{"formula": "CaMgAgGa", "sg": "F-43m", "xc": "GGA-PBEsol", "formation energy from the elements [eV atom⁻¹]": -0.30}
{"formula": "orthorhombic TaSi", "sg": "Pnma, #62", "case": "[001] axis strained by +1%, remaining dimensions unchanged", "xc": "HSEsol+SOC", "computed energy band gap [eV]": 0.00}
{"formula": "rhombohedral BeCd4S2Se3", "sg": "R3m, #160", "xc": "r²SCAN", "mean atomic volume [Å^3/atom]": 25.2}
{"formula": "WSSe", "sg": "R3m", "case": "at 2 GPa", "xc": "DD-RSH-CAM", "computed energy band gap [eV]": 1.32, "experiment": "WSSe (R3m): optical gap 1.84 eV (film, 1 layer, photoluminescence band centre)"}
{"formula": "cubic HfCo2Ga", "sg": "Fm-3m, #225", "xc": "revTPSS", "DOS near E_F (about ±0.2 eV) [states/eV per atom]": 0.351, "average Fermi velocity [10⁵ m/s]": 4.002, "spin polarisation near the Fermi level [%]": 91.52, "largest on-site spin moment [Bohr magnetons]": 0.613}
{"formula": "rhombohedral Ag2Zn3Al", "sg": "R-3m, #166", "xc": "PET-MAD-S 1.6 (machine-learned potential)", "softest optical mode frequency at q = 0 (negative if unstable) [1/cm]": 28.42}
{"formula": "trigonal Cd3Sn3Se5Te", "sg": "P3m1, #156", "xc": "HSE", "computed minimum direct energy gap [eV]": 1.400}
{"formula": "rhombohedral Mg2Hg2ZnS5", "sg": "R3m, #160", "case": "(11-20)-plane biaxial strain: -2.25%", "xc": "GGA-PBEsol", "E_strain [meV/atom]": 6.536, "mean biaxial stress (tension positive) [GPa]": -1.988}